Calculated properties

(100)-oriented AgCuS surface in Cmcm, 5.8-Å-thick slab; DFT-PBEsol; E_vac − E_CBM: 3.83 eV
GaAl5Sb5As in Pmm2; DFT-PBE; reciprocal of the direction-averaged inverse hole effective mass: 0.260 m0; enthalpy of mixing ΔH_mix from the Pmm2 end members GaAl5As6 and GaAl5Sb6: 10.18 meV per atom
MoRu in P-6m2, neutral Mo-on-Ru antisite, under +1.2% of biaxial strain in the (0001) plane, 36-atom cell; DFT (r2SCAN); density of states within about 0.4 eV of the Fermi energy: 0.948 states/eV per atom
(100)-oriented La2Ni2In surface in P4/mbm, 15.0-Å-thick slab; DFT-PBEsol; density of states within about 0.2 eV of the Fermi energy: 0.743 states/eV per atom
Ta3Nb3C2B4 in P-3m1, Cl incorporated on the C sublattice (ClC), 1 out of 6; DFT-PBEsol (remark: doubtful); ΔE_sub: 1.03 eV
MgCu3 in R-3m, (11-20) surface, 5.4 Å film; DFT-PBEsol; calculated E_gap: 0.00 eV
(100)-oriented In5As3Sb2 surface in I-4m2, 4.4-Å-thick slab; PET-OMAD-S (machine-learned potential); surface energy γ: 0.42 J m-2
WMoN2 in Pmc21, neutral vacancy on the N sublattice (VN) (next to 2 Mo and 4 W), 32 atoms per supercell, pure elements as reference; DFT-PBEsol; formation enthalpy: 1.89 eV
(010)-oriented InGaN2 surface in Pmc21, 17.7-Å-thick slab; HSE06@PBE; E_vac − E_CBM: 4.57 eV
stannite Cu2MnSnS4 in I-42m; LAK; density of states within about 0.4 eV of the Fermi energy: 0.028 states/eV per atom; electron spin polarization in an energy window around EF: 1.75 %; maximum site-projected spin moment: 4.379 μB [measured: ordered moment 4.28 μB (single crystal, for Mn, 2 K, single-crystal neutron diffraction)]
(100)-oriented Ge4S3Se5 surface in C2, 5.1-Å-thick slab; DFT-PBE; E_vac − E_CBM: 4.55 eV
VTaC2 in R-3m, Ti incorporated on the Ta sublattice (Ti_{Ta}), 1 out of 7; DFT (LDA); lattice constant a: 3.018 angstrom; lattice constant c: 14.64 angstrom; doped-site bond distance d_avg, averaged over the 6 nearest neighbours: 2.145 angstrom; relative variation of the volume per atom: -0.823 %